PBE run on Ti2MoAlC2 (P63mc), -2% biaxial strain in the (11-20) plane finished: DOS within ~0.4 eV of E_F = 0.345 states/eV per atom, total energy per atom referenced to zero strain = 13.01 meV atom⁻¹, direction-averaged in-plane stress σ_ip (positive for tension) = -8.534 GPa
PBEsol run on NiAg₃ (Pmm2, no. 25) finished: density = 10.50 g/cc, average distance from each atom to its closest neighbor = 2.732 Å, unit-cell parameter a = 2.786 Å, unit-cell parameter b = 4.542 Å, unit-cell edge length c = 4.779 Å, ⟨d_NN⟩ (Ni site, 12-fold coordination) = 2.770 Å
PBEsol run on PbZrO₂Se (P4/mmm, no. 123), pressure: 10 GPa (remark: doubtful: the cell may not be fully relaxed) finished: conduction-band effective mass = 0.12 mₑ
WC run on MoReS₄, sheet finished: DOS within ~0.2 eV of E_F = 0.555 states/eV per atom
PBE run on anatase TiO₂ (I4₁/amd, no. 141), -2% [110] uniaxial strain finished: average volume per atom = 11.7 Å³/atom; vs lab value: unstrained TiO2 (I41/amd): volume = 11.37 Å³/atom (298 K, diffraction)
PBE run on Mg₂CdZnO₄ (P4mm, no. 99) finished: orientationally averaged effective hole mass (harmonic average) = 0.746 mₑ
LDA run on cubic perovskite CsGeBr₃ finished: B_0 = 31 GPa
HSE06 run on BaSiCS, sheet, on the lattice of PbSiCS (remark: doubtful) finished: ionisation energy = 5.16 eV
PBE+D3(BJ) run on TlGaSSe (P-6m2) finished: average volume per atom = 26.0 Å³/atom
PET-OMat-S (machine-learned potential) run on VNbAs₂Cl₂ (P2/m, no. 10) finished: Hill shear modulus = 20.51 GPa, E_Hill = 52.99 GPa, Poisson's ratio (Voigt–Reuss–Hill average) = 0.292, longitudinal wave velocity of the polycrystalline aggregate = 3.819 km s⁻¹, v_t (polycrystal) = 2.070 km s⁻¹, θ_D from elastic constants = 248.9 K
LDA run on Ge₂SbGaTe₅ (P3m1, no. 156), P3m1 ordering, 10% unlike pairs finished: DOS within ~0.4 eV of E_F = 0.329 states/eV per atom, E − E(P3m1 order, 20% unlike pairs) = 6.375 meV atom⁻¹
PBE run on Co2Si-type Ni₂Ge, (001) in-plane biaxial strain of -0.75% finished: unit-cell parameter a = 5.118 Å, unit-cell parameter b = 3.806 Å, unit-cell edge length c = 7.326 Å, density = 8.843 g/cc, average distance from each atom to its closest neighbor = 2.385 Å, shortest Ni–neighbor distance in the first coordination shell = 2.371 Å
SevenNet-l3i5 (machine-learned potential) run on ordered Si₀.₅Ge₀.₅ (R3̄m, no. 166), (0001) in-plane biaxial strain of +2% finished: average volume per atom = 22.5 Å³/atom
PBEsol run on TiWGe₂Si₂ (C2, no. 5) finished: density = 8.331 g/cc, average distance from each atom to its closest neighbor = 2.542 Å, unit-cell parameter a = 4.750 Å, unit-cell parameter b = 8.424 Å, unit-cell edge length c = 4.919 Å, β angle of the conventional unit cell = 118.7 °
LDA run on ZrSnS₂Se₂ (Cm, no. 8), (100) in-plane biaxial strain of -1.2% finished: DOS within ~0.2 eV of E_F = 0.204 states/eV per atom, total energy per atom referenced to zero strain = 2.370 meV atom⁻¹, direction-averaged in-plane stress σ_ip (positive for tension) = -1.477 GPa
RPBE run on antiperovskite Ti₃TlC, cell parameters taken from Ti₃AlC finished: DOS within ~0.2 eV of E_F = 0.767 states/eV per atom